{"formula": "NaCaP", "sg": "P-62m", "xc": "r2SCAN", "incompressibility [GPa]": 46}
{"formula": "V2GeN", "sg": "P63/mmc", "xc": "r2SCAN", "magnetization M [Bohr magnetons per atom]": 0.00}
{"formula": "CaV₄O₆", "sg": "No. 11", "xc": "r2SCAN+U", "formation energy [eV atom⁻¹]": -2.54}
{"formula": "Ti₈ON₇(100) surface", "sg": "No. 225", "xc": "r2SCAN", "surface energy σ [J m-2]": 1.53}
{"formula": "Zn₂TeSe", "sg": "No. 160", "xc": "HSE06", "theoretical energy band gap [eV]": 1.51, "observed": "ZnSe0.5Te0.5 (alloy, F-43m): band gap = 2.3 eV"}
{"formula": "vacancy-ordered double perovskite Cs₂SnI₆", "xc": "AFQMC on cohesion (with the RPA's size correction)", "E_coh (AFQMC) [eV atom⁻¹]": 2.593, "proportion of the cohesion energy arising from correlation effects [%]": 45}
{"formula": "Ga₂Si₂O₇", "sg": "No. 14", "xc": "AFQMC on the volume (with the RPA's size correction and r2SCAN's curve)", "bulk modulus from auxiliary-field quantum Monte Carlo [GPa]": 112.5, "V_AFQMC [Å³/atom]": 11.00}
{"formula": "alpha-MnF₄", "xc": "r2SCAN+U", "formation energy [eV atom⁻¹]": -2.43, "observed": "MnF4 (phase not stated): formation enthalpy = -1108 kJ/mol (298 K)"}
{"formula": "Cs₂NaSb", "sg": "No. 63", "xc": "AFQMC on cohesion (against r2SCAN+rVV10)", "AFQMC correction to the cohesive energy [eV atom⁻¹]": -0.08}
{"formula": "B2 ThSb", "xc": "r2SCAN", "remark": "the magnetic order is undecided", "largest site-resolved magnetic moment [Bohr magnetons]": 0.36, "μ_0M_s [T]": 0.14, "Fermi-level spin polarization magnitude [%]": 1, "min(E_non-FM) − E_FM [meV per magnetic atom]": 4}
{"formula": "rock-salt CaTe", "sg": "No. 225", "xc": "AFQMC on cohesion (with the RPA's size correction)", "E_coh (AFQMC) [eV atom⁻¹]": 3.99, "proportion of the cohesion energy arising from correlation effects [%]": 29, "observed": "cohesive energy = 662 kJ/mol (heats of formation)"}
{"formula": "Ni₂GaAs", "sg": "No. 14", "xc": "r2SCAN", "theoretical energy band gap [eV]": 0.00}
{"formula": "CsHg₈", "sg": "No. 139", "xc": "r2SCAN", "magnetization M [Bohr magnetons per atom]": 0.00}
{"formula": "Mn5Ga2Al", "sg": "I4/mmm", "case": "(116) surface", "xc": "r2SCAN", "electron work function [eV]": 4.31}
{"formula": "LuMoO4", "sg": "C2/c", "xc": "r2SCAN+U", "shear modulus of elasticity [GPa]": 80, "Young's modulus of elasticity [GPa]": 208}
{"formula": "chalcopyrite CuGaTe2", "sg": "I-42d", "case": "(110) surface", "xc": "r2SCAN+rVV10", "surface energy σ [J m-2]": 0.50}
{"formula": "L12 TaCo3", "sg": "Pm-3m", "xc": "OFR2", "mean atomic volume [Å³/atom]": 11.6, "observed": "volume = 12.36 Å³/atom (diffraction)"}
{"formula": "YAlO3", "sg": "Pnma", "case": "(001) surface", "xc": "r2SCAN", "surface energy σ [J m-2]": 1.81}
{"formula": "rhombohedral CuFeO₂", "xc": "HSE06", "largest site-resolved magnetic moment [Bohr magnetons]": 4.06, "μ_0M_s [T]": 1.27, "observed": "ordered moment = 4.4 μB (for Fe, by neutron diffraction), saturation moment per atom = 1.25 μB (delafossite, rhombohedral, powder, in a saturating field, 8 K, pulsed-field magnetization)"}
{"formula": "Cu₂AlBS₄", "sg": "No. 82", "xc": "r2SCAN+rVV10", "formation energy [eV atom⁻¹]": -0.70}
{"formula": "Ti₆SiN₄", "sg": "No. 194", "case": "double counting: following, bands: pbesol, kelvin: 600", "xc": "PBEsol+DMFT at 600 K, paramagnetic", "DMFT gap in the paramagnetic phase [eV]": 0.0, "mass renormalisation factor within DMFT": 1.20, "Sommerfeld coefficient γ per formula unit from DMFT [mJ/(mol K²)]": 19.4, "long-lived local magnetic moment (DMFT) [Bohr magnetons]": 0.21, "instantaneous on-site magnetic moment m_inst (DMFT) [Bohr magnetons]": 1.55}
{"formula": "CaCu₂Se₂", "sg": "No. 164", "xc": "r2SCAN", "D_calc [g/cm3]": 5.53, "formation energy ΔE_cp relative to the most competing phases [meV/atom]": 51, "E_coh [eV atom⁻¹]": 3.96}
{"formula": "InNb₃O₉", "sg": "No. 4", "xc": "an optimally tuned hybrid with spin-orbit coupling", "theoretical energy band gap [eV]": 4.55}
{"formula": "cubic CdS", "sg": "No. 216", "xc": "r2SCAN+rVV10", "formation energy [eV atom⁻¹]": -0.79, "observed": "formation enthalpy = -147.6 kJ/mol (powder, 298 K, oxide melt drop solution calorimetry)"}
{"formula": "Sr3OTe2", "sg": "Pnma", "xc": "HSE06", "theoretical minimum direct energy gap [eV]": 2.84}
{"formula": "Ca₅Y₃S₈", "sg": "No. 166", "xc": "r2SCAN+rVV10", "incompressibility [GPa]": 77}
{"formula": "Mn₃Fe₂Si₃(0001) surface", "sg": "No. 193", "xc": "r2SCAN", "surface energy σ [J m-2]": 1.90}
{"formula": "NaGe₂N₃", "sg": "No. 36", "xc": "AFQMC on cohesion (with the RPA's size correction)", "E_coh (AFQMC) [eV atom⁻¹]": 4.30, "proportion of the cohesion energy arising from correlation effects [%]": 49}
{"formula": "Tm₂IrGa₃", "sg": "No. 194", "xc": "r2SCAN", "remark": "4f moments left out", "magnetization M [Bohr magnetons per atom]": 0.00}
{"formula": "MoRu2", "sg": "Cmcm", "case": "(310) surface", "xc": "r2SCAN", "electron work function [eV]": 4.51}
{"formula": "YIn₃N₄", "sg": "No. 8", "xc": "the RPA on the bulk modulus (on r2SCAN's orbitals)", "bulk modulus K calculated within the RPA [GPa]": 130.9}
{"formula": "K2WCl6", "sg": "I4/mmm", "xc": "r2SCAN", "elongation at peak tensile stress [%]": 7, "σ_ideal for tension along a cube edge [GPa]": 1.16}